Computed values

At the r2SCAN+D3(BJ)-ATM level, CsClF₆ (R3̄) (-1.6% biaxial strain in the (0001) plane) shows a calculated minimum direct band gap of 3.680 eV. According to HSE06+D3(BJ), SbO₂ (antimony tetroxide) (C2/m) has a calculated minimum direct band gap of 3.388 eV. Measurements on SbO2 (Pna21) find a band gap of 3.26 eV (powder, UV-vis absorption at room temperature).